Computed values

Within r²SCANh, Ga6 In1 P4 Sb3 (Cm, #8) (uniaxial strain ∥ [010]: +1.5%, transverse dimensions constant) is found to have an onset energy of strong light absorption (abs. coeff. 10/μm) of 2.284 eV, a reflectivity at 589 nm of 35.12 %, a n at 589 nm of 3.876, an Im(ñ) at 589 nm of 0.351, a n at 193 nm of 1.384 and an Im(ñ) at 193 nm of 2.825.

FeIr4 (C2/m) (-3% biaxial strain in the (001) plane, other dimensions held) was studied in r²SCAN, where its net magnetic moment μ equals 0.00 Bohr magnetons per atom.

Co1 F6 Tl1 (R-3, #148) was studied in BEEF-vdW (remark: doubtful: the average over energy may be far from the value at the Fermi level itself, and can even change the other way), where its near-Fermi-level density of states (DOS, window half-width ≈ 0.2 eV) equals 0.599 states/eV per atom.

Within r²SCAN+D3(BJ), Hf2 S6 Ti1 (R-3, #148) (under 2 GPa) is found to have a V/N of 20.2 Å3/atom.

C10H2I2O2S2 (P21/c) (at 3 GPa) was studied in HSE06+D3(BJ) (remark: doubtful), where its electron effective mass m* equals 1.94 mₑ.

Within PET-OMat-S (machine-learned potential), Cu1 Mg2 Ru1 (P4/mmm, #123) ((110) in-plane biaxial strain of +3%) is found to have an energy relative to the unstrained structure of 13.91 meV per atom and an average in-plane normal stress (+ tensile, − compressive) of 4.786 GPa.

Within r²SCAN, Cd1 Mg4 O6 Zn1 (C2, #5) (ε_[010] = +1%, uniaxial) is found to have a V/N of 10.1 Å3/atom.

Within rev-vdW-DF2, Pb5 Sn3 (P4/mmm, #123) is found to have a V/N of 32.2 Å3/atom.

Within MACE-MPA-0 (machine-learned potential), Pb2Zn2SeTe3 (P-4m2) (at 1.5 GPa) is found to have a V/N of 34.5 Å3/atom.

ullmannite-type IrBiS was studied in HSE06, where its unit cell dimension a equals 6.145 Å, its ρ equals 12.40 g/cm3, its nearest-neighbor distance averaged over all atoms equals 2.503 Å, its minimum first-shell coordination distance d_min of S equals 2.448 Å and its largest S–ligand distance in the first coordination shell equals 2.612 Å. Measurements on IrBiS (P213) find a = 6.143 Å and a density of 12.41 g/cm³ (pyrite type, 298 K, ordered, X-ray density).

VMnCoCu (Pmmm) was studied in r²SCAN (remark: doubtful), where its calculated bandgap equals 0.00 eV.

Within rVV10, Co1 Fe7 (Pmmm, #47) is found to have a near-Fermi-level density of states (DOS, window half-width ≈ 0.2 eV) of 0.857 states/eV per atom, a spin polarization P close to the Fermi level of 33.13 %, a maximum local spin moment of 2.564 μ_B, a magnetocrystalline anisotropy energy (positive for an easy axis) of -0.002 meV per atom, a magnetocrystalline anisotropy constant K (K > 0 for an easy axis) of -0.035 MJ/m³ and an orbital part of the moment on the most strongly magnetic element of 0.056 μ_B.

Within BEEF-vdW, Mn2 Pt3 Zn1 (P-3m1, #164) (lattice parameters set to Mn2Co3Zn values) is found to have a near-Fermi-level density of states (DOS, window half-width ≈ 0.4 eV) of 0.665 states/eV per atom, a spin polarization P close to the Fermi level of -35.61 % and a maximum local spin moment of 3.409 μ_B.

C3H9IPb (P21/m, #11) was studied in PBEsol+D3, where its electron effective mass m* equals 0.72 mₑ.

Within HSE06+D3(BJ), C3H6N10O3 (P1, #1) (under 8 GPa) is found to have a V/N of 7.6 Å3/atom. Experiment gives C3H6N10O3 (P1) at ambient pressure a volume of 9.53 Å³/atom (296 K, diffraction).

Al1 Ga1 In1 N3 (I212121, #24) was studied in mBEEF (remark: doubtful: it includes the strain energy of another functional's geometry), where its E − E(Pmm2 order, 60% unlike pairs) equals -4.802 meV per atom.

Hf3PAs (Cmcm) was studied in r²SCAN, where its bulk modulus K equals 139 GPa.

Within r²SCAN+SOC, Ag8 In3 Sn1 (R3m, #160) (ε_[0001] = +1%, uniaxial) is found to have a near-Fermi-level density of states (DOS, window half-width ≈ 0.4 eV) of 0.330 states/eV per atom.

Mo3 O16 W1 Zr2 (P1, #1) was studied in HSEsol, where its calculated direct band gap equals 4.419 eV.

Within r²SCAN, trigonal LiNbO3 (remark: doubtful) is found to have an electron effective mass m* of 1.11 mₑ.

Bi3 O2 Sr7 (I4/mmm, #139) was studied in TM (remark: doubtful: it includes the strain energy of another functional's geometry), where its E_f equals -1.55 eV/atom.

Within PBEsol, As1 F6 Li1 Rb2 (Fm-3m, #225) (ε_[001] = -1.2%, uniaxial) (remark: doubtful) is found to have an electron effective mass m* of 1.40 mₑ.

Within r²SCAN, Al3 As3 Ga4 Sb4 (R3m, #160) is found to have an E_f of -0.34 eV/atom.

Within r²SCAN+D3(BJ), Al1 Ga1 Se3 (Cmc21, #36) (ε_[001] = -1%, uniaxial) is found to have a largest Se–ligand distance in the first coordination shell of 2.679 Å and an average transverse strain of 0.138 %.